Simulation summary

According to DFT (PBEsol), CsCl-type CuPd has a mean atomic volume of 13.0 Å³/atom. Measurements on it find a volume of 13.34 Å³/atom (diffraction).

At the PET-OMAD-S (machine-learned potential) level, ZrSi2 (space group Fddd) shows a mean atomic volume of 16.2 Å³/atom. Measurements on ZrSi2 (Cmcm) find a volume of 16.71 Å³/atom (diffraction).

At the SevenNet-0 (machine-learned potential) level, ZnCdNi₄O₈ (space group F4̄3m) shows a mean atomic volume of 11.0 Å³/atom.

According to DFT (PBE), AlInO₃ (space group R3c) has a mean atomic volume of 10.5 Å³/atom.

According to DFT (PBEsol), TaWTi₆C₈ (space group P2/m) has a mean atomic volume of 10.1 Å³/atom.

According to SevenNet-0 (machine-learned potential), CoAg2Cu (space group C2/m) has a mean atomic volume of 15.0 Å³/atom.

At the PBE+D3(BJ) level, SnP₂S₆ (space group R3) shows a mean atomic volume of 22.0 Å³/atom.

At the DFT (PBE) level, cubic LaAlO3 (space group Pm-3m) shows a mean atomic volume of 11.1 Å³/atom. When it is measured, the volume is 11.11 Å³/atom (diffraction).

At the MACE-MPA-0 (machine-learned potential) level, CdSnGe2O7 (space group C2) shows a mean atomic volume of 13.4 Å³/atom.

According to DFT (PBEsol), SrRuO3 (space group I4/mcm) has a mean atomic volume of 11.9 Å³/atom. In the lab, SrRuO3 (Pnma) shows a volume of 12.08 Å³/atom (diffraction).

At the PET-MAD-S 1.6 (machine-learned potential) level, ε-tantalum(III) nitride (space group P6̄2m) shows a mean atomic volume of 11.5 Å³/atom. In experiments on it, the volume is 11.34 Å³/atom (diffraction).

According to DFT (PBE), Cd₃S₂Te (space group I4̄m2) has a mean atomic volume of 29.1 Å³/atom.

According to MACE-MPA-0 (machine-learned potential), Mg₄Zn₃O₇ (space group C2/m) has a mean atomic volume of 9.9 Å³/atom.

According to DFT (PBEsol), KCuS₂ (space group Cmcm) has a mean atomic volume of 28.6 Å³/atom.

At the MACE-MPA-0+D3(BJ) (machine-learned potential) level, CdZnPbO₄ (space group Pmma) shows a mean atomic volume of 13.8 Å³/atom.

According to MACE-MPA-0 (machine-learned potential), InGa₃Al₂P₆ (space group C2) has a mean atomic volume of 21.8 Å³/atom.

According to DFT (PBE), Sn2GeSiO8 (space group C2/m) has a mean atomic volume of 10.7 Å³/atom.

At the MACE-MPA-0+D3(BJ) (machine-learned potential) level, Sc₂TaNbO₈ (space group Immm) shows a mean atomic volume of 12.0 Å³/atom.

According to DFT (PBE), Ti₅CN₄ (space group Immm) has a mean atomic volume of 9.7 Å³/atom.

According to PET-OMat-S+D3(BJ) (machine-learned potential), In₂Sb₂SeTe₅ (space group P1) has a mean atomic volume of 29.8 Å³/atom.

At the SevenNet-0 (machine-learned potential) level, BaSrTiPbO₆ (space group Pmm2) shows a mean atomic volume of 14.8 Å³/atom.

According to DFT (PBEsol), Ta₃NbSe₁₆I₂ (space group F222) has a mean atomic volume of 25.8 Å³/atom.

According to DFT (r2SCAN), half-Heusler LiGaSi has a mean atomic volume of 16.8 Å³/atom. In experiments on it, the volume is 18.83 Å³/atom (diffraction).

At the DFT (PBE) level, ScTaO4 (space group Cmc21) shows a mean atomic volume of 13.1 Å³/atom.